Calculated properties

Task: estimate the rVV10 result for TaVS4 in C2/m.
Answer: density of states within about 0.4 eV of the Fermi energy 0.448 states/eV per atom, spin polarisation near the Fermi level -27.85 % and maximum spin magnetic moment on a single atom 1.052 μ_B

Task: estimate the EAM (force field) result for tetragonal Ti2FePd9 in No. 123.
Answer: bulk modulus K 157 GPa

Task: estimate the SevenNet-l3i5 (machine-learned potential) result for cubic Au3SO4F in No. 215.
Answer: enthalpy of formation -0.39 eV/atom

Task: estimate the DFT (LDA) result for triclinic InAu2Bi in No. 2 (remark: doubtful: it includes the strain energy of another functional's geometry).
Answer: E − E(Pmmn ordering) -1.024 meV per atom

Task: estimate the LMBJ result for trigonal CsYCdCl6 in No. 149 (remark: doubtful).
Answer: electron effective mass 2.60 m₀

Q: What does DFT (r2SCAN) give for CdSnSTe in R3m (remark: doubtful: it includes the strain energy of another functional's geometry)?
A: The E − E(P21/m ordering) is -0.264 meV per atom.

Task: estimate the DFT-PBEsol result for trigonal Ta5Nb in No. 164 (ε = +1.5% along [0001], all other strain components zero).
Answer: density of states within about 0.2 eV of the Fermi energy 1.306 states/eV per atom, strain energy per atom 3.531 meV per atom and uniaxial stress σ (positive in tension) 4.413 GPa

Q: What does vdW-DF-cx give for rhombohedral KBa2O6I in No. 148 (uniaxial [11-20] strain of +0.8%) (remark: doubtful: the cells may differ in a second way, such as a distortion that only some of them made, so their differences needn't come from the stated change)?
A: The harmonic average of the effective mass of holes over crystal directions is 2.241 m₀.

Task: estimate the r2SCAN+D3(BJ) result for Zr2SSe3 in P-1.
Answer: ρ 4.884 g/cc, mean nearest-neighbour (NN) spacing 2.619 Å, unit cell dimension a 6.651 Å, unit-cell parameter b 7.516 Å, lattice parameter c 7.517 Å and mean distance d_avg of the 6 nearest atoms from the Zr site 2.658 Å

Q: What does DFT-PBEsol give for FeSi2 in Fm-3m (+1.5% biaxial strain in the (111) plane, other dimensions held)?
A: The density of states within about 0.2 eV of the Fermi energy is 0.897 states/eV per atom, the mean Fermi velocity ⟨vF⟩ is 3.956 10⁵ m/s, the strain energy per atom is 6.919 meV per atom and the average in-plane stress (tensile positive) is 5.684 GPa.

Q: What does DFT (LDA) give for tetragonal CoRu3Cu4 in No. 99?
A: The density of states within about 0.2 eV of the Fermi energy is 0.797 states/eV per atom.

Task: estimate the DFT (r2SCAN) result for rhombohedral La2AlGaO6 in No. 148.
Answer: enthalpy of formation -3.35 eV/atom

Q: What does HISS give for orthorhombic Mn2Ni4PtPd in No. 47 ((001) plane strained biaxially by +2.25%, remaining dimensions unchanged)?
A: The density of states within about 0.2 eV of the Fermi energy is 0.213 states/eV per atom, the spin polarisation near the Fermi level is -23.17 % and the maximum spin magnetic moment on a single atom is 4.496 μ_B.

Q: What does vdW-DF3-opt1 give for tetragonal NaCu2VS4 in No. 111 (using the NaCu2VSe4 cell parameters)?
A: The electron effective mass is 2.73 m₀.

Q: What does DFT (r2SCAN) give for rhombohedral Sr2PtAl in No. 160 (+2.4% isotropic strain within the (0001) plane)?
A: The density of states within about 0.2 eV of the Fermi energy is 0.817 states/eV per atom, the mean Fermi velocity ⟨vF⟩ is 4.497 10⁵ m/s and the average in-plane stress (tensile positive) is 1.555 GPa.

Experimentally, ZnO (P63mc) has a volume of 11.80 Å³/atom (diffraction).
Q: What does PBEsol+D3 give for B3 ZnO?
A: The volume per atom is 11.8 A^3/atom.

Task: estimate the DFT-PBEsol result for WIr3Co2 in C2/m (-2.25% uniaxial strain along [001], other dimensions held) (remark: doubtful).
Answer: magnetic moment 0.33 μ_B/atom

Q: What does MS0 give for tetragonal Pt5PdZn4 in No. 123 (remark: doubtful: it includes the strain energy of another functional's geometry)?
A: The enthalpy of formation is -0.45 eV/atom.

Task: estimate the DFT-PBEsol result for Cs2NaTiCl6 in Fm-3m (at 6 GPa).
Answer: spin polarisation near the Fermi level 100 % and maximum spin magnetic moment on a single atom 0.795 μ_B

Task: estimate the hybrid DFT (HSE06) result for tetragonal Ta4FeCu3 in No. 123.
Answer: density of states within about 0.2 eV of the Fermi energy 0.778 states/eV per atom

Task: estimate the rVV10 result for Hf2S2SeTe in Pm.
Answer: volume per atom 25.7 A^3/atom

Q: What does DFT (r2SCAN) give for Pt5Ni4Co in P4/mmm (+1.8% shear strain between [110] and [001])?
A: The density of states within about 0.2 eV of the Fermi energy is 0.959 states/eV per atom, the spin polarisation near the Fermi level is -61.43 % and the maximum spin magnetic moment on a single atom is 2.139 μ_B.

Q: What does r2SCAN+D3(BJ) give for monoclinic SnV2S6 in No. 12 (ferromagnetically ordered)?
A: The enthalpy of formation is -0.86 eV/atom.

Task: estimate the hybrid DFT (HSE06) result for NaCrTe2 in R-3m.
Answer: lowest optical-branch frequency at the BZ center (negative for an imaginary mode) -66.72 cm^-1